Calculated properties

tetragonal zirconium(IV) oxide, +2% biaxial strain parallel to (001) | vdW-DF-cx | volume per atom 11.6 Å3/atom; vs expt.: unstrained ZrO2 (P42/nmc): volume = 11.16 Å³/atom (diffraction)
In8Te4Se3S, two-dimensional (2D) nanosheet, biaxial in-plane strain ε = +1.5% | PBE0@PBE (remark: doubtful) | IP 6.17 eV
PbSiP2 (space group P3m1), -1.6% biaxial strain parallel to (0001) | SevenNet-l3i5+D3(BJ) (machine-learned potential) | volume per atom 24.2 Å3/atom
Ni3Pd (space group Fm-3m) | SCAN | electronic DOS in a window of about ±0.2 eV centered on the Fermi energy 0.961 states/eV per atom | average vF 3.728 10⁵ m/s | spin polarization around the Fermi energy -73.36 % | max. atomic spin moment ms 0.809 Bohr magnetons
Al4NP3 (space group R3m), cell parameters taken from Ga4NP3 | HSE03 | theoretical smallest direct gap 0.962 eV
LaMnZn2 (space group P4/mmm) | SevenNet-l3i5 (machine-learned potential) | formation energy per atom -0.05 eV atom⁻¹
La2Ag3Cu3Al4 (space group Amm2), uniaxially strained by -0.8% along [010] | r2SCAN meta-GGA | distance from Ag to its farthest first-shell neighbor 3.286 Å | avg. transverse strain εT 0.243 %
KYNb2O6 (space group P4/mmm) | MACE-MPA-0 (machine-learned potential) | C44 40.96 GPa | Poisson's ratio (Hill) 0.339 | longitudinal wave velocity of the polycrystalline aggregate 7.143 km s⁻¹ | shear sound speed (polycrystalline) 3.525 km s⁻¹ | Debye temperature derived from elastic moduli 497.9 K
BaSrNb2O6 (space group P4/mmm), +3% biaxial strain in the (100) plane | DFT (PBE) | unit cell dimension c 8.414 Å | volumetric mass density 5.866 g cm⁻³ | average nearest-neighbor distance ⟨dNN⟩ 2.230 Å | shortest bond length from O to its first coordination sphere 2.020 Å | distance from O to its farthest first-shell neighbor 2.142 Å | εzz (z normal to the (100) plane) -1.410 %
SrPbSn2O6 (space group I-42m), uniaxially strained by -0.5% along [110] | SevenNet-0 (machine-learned potential) | volume per atom 13.9 Å3/atom
Y2ScInN4 (space group P2/m) | PET-MAD-S 1.6 (machine-learned potential) | G_Hill 106.8 GPa | VRH-averaged elastic modulus E 264.4 GPa | Poisson's ratio (Hill) 0.238 | longitudinal wave velocity of the polycrystalline aggregate 7.115 km s⁻¹ | shear sound speed (polycrystalline) 4.170 km s⁻¹ | Debye temperature derived from elastic moduli 580.8 K
SmZnSi (space group P4/nmm), uniaxially strained by -3% along [100] | DFT (PBE) | volume per atom 20.7 Å3/atom
L10 AuCu (space group P4/mmm) | DFT (PBE) | electronic DOS in a window of about ±0.2 eV centered on the Fermi energy 0.296 states/eV per atom | G_Hill 35.68 GPa | VRH-averaged elastic modulus E 98.71 GPa | C11 190.9 GPa | C12 113.8 GPa | C13 127.3 GPa; vs expt.: AuCu (fcc, Fm-3m): Young's modulus = 102.97 GPa (polycrystal)
Ga4Al2P3As3 (space group P3m1) | GFN1-xTB (tight binding) | C44 24.06 GPa | Poisson's ratio (Hill) 0.274 | hardness (Vickers, empirical estimate) 4.715 GPa | longitudinal wave velocity of the polycrystalline aggregate 5.021 km s⁻¹ | shear sound speed (polycrystalline) 2.803 km s⁻¹ | Debye temperature derived from elastic moduli 328.4 K
GeSiO2S2 (space group C2) | DFT (PBEsol) | formation energy per atom -1.34 eV atom⁻¹
Rb2Sn2O5 (space group P4/mmm) | optB88-vdW | theoretical electronic band gap 0.00 eV
CdZn3O4 (space group P-4m2) | PET-OMat-S (machine-learned potential) | lowest optical-branch frequency at the BZ center (negative for an imaginary mode) 66.25 1/cm
Ge2SSe, two-dimensional (2D) nanosheet, biaxial in-plane strain ε = +0.5% | DFT (PBE) (remark: doubtful: it relaxed to a cell whose proportions differ from the given one's by over 8%) | CBM depth below vacuum 3.22 eV
Ni2SiGe (space group Pmc2_1) | DFT (PBEsol) | a-axis length 3.390 Å | b 5.636 Å | unit cell dimension c 5.218 Å | volumetric mass density 7.266 g cm⁻³ | average nearest-neighbor distance ⟨dNN⟩ 2.291 Å
YGa3O6 (space group R3) | HSE06@PBE | theoretical electronic band gap 4.22 eV
RbVNiO6 (space group Imma) | HSEsol | theoretical electronic band gap 0.00 eV
NbWSn2S8 (space group Cm), uniaxially strained by +3% along [100], zero transverse strain | optB88-vdW | electronic DOS in a window of about ±0.4 eV centered on the Fermi energy 0.373 states/eV per atom
Li2TaSbO6 (space group R3), -1.2% biaxial strain parallel to (11-20) | DFT (PBEsol) | a-axis length 5.104 Å | unit cell dimension c 13.52 Å | volumetric mass density 6.676 g cm⁻³ | average nearest-neighbor distance ⟨dNN⟩ 1.956 Å | shortest bond length from O to its first coordination sphere 1.946 Å | distance from O to its farthest first-shell neighbor 2.015 Å
lanthanum orthoniobate (space group Pmc2_1) | DFT (PBE) | volumetric mass density 5.838 g cm⁻³ | average nearest-neighbor distance ⟨dNN⟩ 2.050 Å | a-axis length 5.483 Å | b 5.583 Å | unit cell dimension c 5.497 Å | mean distance between the lanthanum site and the 7 closest atoms 2.511 Å; vs expt.: LaNbO4 (monoclinic, C2/c): density = 5.906 g/cm³ (powder, X-ray density, XRD unit cell)